Calculated properties

PET-MAD-S 1.6+D3(BJ) (machine-learned potential) predicts that orthorhombic AgLi₂NaI₄ (Ama2) has a modulus of rigidity (Hill average) of 2.61 GPa, an E_VRH of 7.47 GPa, a maximum zone-centre vibrational frequency of the computational cell of 315.4 1/cm, an energy difference ΔE with respect to the I-42m ordered configuration of -0.232 meV atom⁻¹, a Poisson's ratio (Voigt–Reuss–Hill average) of 0.429 and a vL (polycrystal) of 2.322 km/s.

PBEsol gives FeRh4ZnIn2 (P4/mmm) a modulus of rigidity (Hill average) of 74.01 GPa, an E_VRH of 196.9 GPa, a second-order elastic constant C11 of 307.2 GPa, a second-order elastic constant C12 of 113.8 GPa, a second-order elastic constant C13 of 159.1 GPa and a second-order elastic constant C33 of 260.3 GPa.

SevenNet-l3i5 (machine-learned potential) predicts that trigonal SnRbCsF₆ (P312) has a modulus of rigidity (Hill average) of 6.49 GPa, an E_VRH of 17.06 GPa, a second-order elastic constant C11 of 32.58 GPa, a second-order elastic constant C12 of 20.76 GPa, a second-order elastic constant C13 of 8.90 GPa and a second-order elastic constant C33 of 14.58 GPa.

SevenNet-l3i5 (machine-learned potential) gives CoNi3GeSi3 (R3) a modulus of rigidity (Hill average) of 41.18 GPa, an E_VRH of 114.1 GPa, a second-order elastic constant C11 of 227.6 GPa, a second-order elastic constant C12 of 135.6 GPa, a second-order elastic constant C13 of 136.6 GPa and a second-order elastic constant C33 of 222.0 GPa.

PET-OMat-S (machine-learned potential) predicts that Rh2FeSe6 (C2/m) has a modulus of rigidity (Hill average) of 47.59 GPa, an E_VRH of 122.4 GPa, a Poisson's ratio (Voigt–Reuss–Hill average) of 0.285, a vL (polycrystal) of 4.678 km/s, a transverse sound velocity vt of the polycrystalline aggregate of 2.563 km/s and a Debye temperature from elastic constants of 320.4 K.

PET-MAD-S 1.6 (machine-learned potential) gives tetragonal Ga₂ZnCuRh₄ (P4/mmm) a modulus of rigidity (Hill average) of 86.61 GPa, an E_VRH of 225.3 GPa, a second-order elastic constant C11 of 312.4 GPa, a second-order elastic constant C12 of 110.1 GPa, a second-order elastic constant C13 of 142.7 GPa and a second-order elastic constant C33 of 279.9 GPa.

In the lab, BaSnO3 (Pm-3m) at ambient pressure shows a shear modulus of 99.9 GPa (ceramic, 298 K, 95% dense) and a Poisson's ratio of 0.221 (polycrystal, 95% dense, ultrasonic pulse-echo). In the lab, BaSnO3 (cubic, Pm-3m) at ambient pressure shows a Young's modulus of 244 GPa (ceramic, 298 K, about 95% dense). r2SCAN predicts that cubic barium stannate (Pm-3m) (at 2 GPa) has a modulus of rigidity (Hill average) of 106.5 GPa, an E_VRH of 263.8 GPa, a second-order elastic constant C11 of 311.4 GPa, a second-order elastic constant C12 of 96.77 GPa, a second-order elastic constant C44 of 105.9 GPa and a Poisson's ratio (Voigt–Reuss–Hill average) of 0.239.

SevenNet-l3i5 (machine-learned potential) gives rhombohedral Pb₂HgCa₄ (R-3m) a modulus of rigidity (Hill average) of 11.80 GPa, an E_VRH of 31.34 GPa, a second-order elastic constant C11 of 47.13 GPa, a second-order elastic constant C12 of 23.74 GPa, a second-order elastic constant C13 of 20.54 GPa and a second-order elastic constant C33 of 48.99 GPa.